Task: estimate the r²SCAN result for the (10-10) β-CuCl surface (6.6 Å thick film) (remark: doubtful: the cells may differ in a second way, such as a distortion that only some of them made, so their differences needn't come from the stated change).
Answer: mean nearest-neighbor separation 2.246 Å, vertical distance between the film's topmost and bottommost nuclei 3.811 Å and minimum nearest-neighbour distance 2.200 Å

Task: estimate the GGA-PBEsol result for a neutral Al vacancy (site 1 of 3) in TaNbAl6 (Cmmm) (under -0.75% of biaxial strain in the (010) plane ({001} on the underlying tetragonal axes), 32-atom cell, from the pure elements).
Answer: formation energy E_f 2.2 eV

Task: estimate the GGA-PBEsol result for the (010) TiHfGe2 surface (Amm2, orthorhombic) (5.7 Å thick film).
Answer: density of states within about 0.2 eV of the Fermi energy 0.869 states/eV per atom

Task: estimate the PBE+D3(BJ) result for MoWS3Se (Cm, monoclinic).
Answer: formation enthalpy -0.9 eV per atom

Q: What does GGA-PBE give for Tl substituting for Cd in CdAl2O4 (I41/amd) (1 in 4)?
A: The substitutional energy is 2.3 eV.

Q: What does GGA-PBEsol give for ZnGeHfSnO6 (R3, rhombohedral)?
A: The volume per atom is 12 Å^3/atom.

Task: estimate the r²SCAN result for the (11-20) In2CS surface (R3m, rhombohedral) (11.5 Å thick film).
Answer: surface formation energy 0.9 J/m²

Q: What does GGA-PBE give for a (100) film of Fe4Co (about 11 Å thick ({211} on the underlying cubic axes))?
A: The magnetic moment per atom is 2.4 μB per atom.

Task: estimate the PBE0@PBE result for Te(S) in Zn2SSe (P-4m2, tetragonal) (1 out of 8).
Answer: calculated widest band gap in the vicinity of the Fermi level 3.056 eV and calculated ε(lowest unoccupied) − ε(highest occupied) 3.056 eV

Task: estimate the GGA-PBE result for fcc Ni.
Answer: density of states within about 0.4 eV of the Fermi energy 1.560 states/eV per atom, spin polarization around the Fermi energy -67.39 %, maximum spin magnetic moment on a single atom 0.618 Bohr magnetons, direction-averaged Drude plasma frequency 6.932 eV and ρ_0λ averaged over transport directions 4.181 10⁻¹⁶ Ω m²
In experiments on it, the ordered moment is 0.62 μB (for Ni, neutron scattering) and the plasma energy is 4.9 eV. In experiments on Ni (Fm-3m), the product of resistivity and mean free path is 18.3 10⁻¹⁶ Ω m² (film, 295 K, by Fuchs' model, Fuchs-Sondheimer fit of resistivity against thickness).

Q: What does GGA-PBEsol give for the (110) chalcopyrite InCuSe2 surface (I-42d, tetragonal) (6.1 Å thick film)?
A: The mean nearest-neighbor separation is 2.399 Å, the vertical distance between the film's topmost and bottommost nuclei is 4.486 Å and the minimum nearest-neighbour distance is 2.320 Å.

Q: What does PBE+D3(BJ) give for the (001) AlInO3 surface (C2/m, monoclinic) (17.6 Å thick film)?
A: The conduction band minimum below the vacuum level is 5.3 eV.

Task: estimate the GGA-PBEsol result for neutral Ga(Te) in a sheet of GaTe (calculated in a cell of 36 atoms) (remark: doubtful).
Answer: net magnetic moment of the simulation cell (spin only) 1 Bohr magnetons

Q: What does GGA-PBEsol give for a (0001)-oriented film of VSi2 (approx. thickness 8 Å, Cr instead of the outermost V)?
A: The vacuum work function is 4.5 eV.

Task: estimate the r²SCAN result for Si(P) (8-fold site) in Sr3P4 (Cc, monoclinic) (1 out of 16).
Answer: substitutional energy 1.2 eV

Q: What does GGA-PBE give for the (0001) surface of ilmenite-type MgSnO3 (R-3) (14.3 Å film)?
A: The surface formation energy is 0.8 J/m².

Task: estimate the MACE-MPA-0 (machine-learned potential) result for a neutral Pd vacancy in LuPd3 (Pm-3m) (32-atom cell, Lu-rich).
Answer: formation energy E_f 0.4 eV

Q: What does PET-OMat-S (machine-learned potential) give for Al3CuAg (P3m1, trigonal)?
A: The VRH shear modulus G is 20.98 GPa, the Young's modulus (Voigt–Reuss–Hill average) is 58.31 GPa, the stiffness matrix element C11 is 131.0 GPa, the stiffness matrix element C12 is 81.49 GPa, the stiffness matrix element C13 is 56.44 GPa and the stiffness matrix element C33 is 143.9 GPa.

Task: estimate the PBE+D3(BJ) result for the (010) surface of Ga3AsSb2 (Imm2) (12.9 Å film).
Answer: ionization energy 4.6 eV

Task: estimate the GGA-PBEsol result for the (110) MgAgAs-type SnAuLu surface (7.0 Å thick film).
Answer: surface formation energy 1.4 J/m²

Task: estimate the WC result for the (111) L12 GaFe3 surface (Pm-3m, cubic) (8.3 Å thick film) (remark: doubtful: it includes the strain energy of another functional's geometry).
Answer: surface formation energy 2.2 J/m²

Q: What does r2SCAN+SOC give for neutral Ru(Rh) in RhRu3 (P-6m2, hexagonal) (36-atom cell, Ru-rich growth conditions) (remark: doubtful: it includes the strain energy of another functional's geometry)?
A: The formation energy E_f is -0.1 eV.

Task: estimate the GGA-PBEsol result for the (100) VTiGe2 surface (Imm2, orthorhombic) (9.5 Å thick film).
Answer: density of states within about 0.2 eV of the Fermi energy 0.776 states/eV per atom

Q: What does HSEsol give for Ca12Si3GeO4 (Pmm2, orthorhombic)?
A: The calculated band gap is 0.6 eV.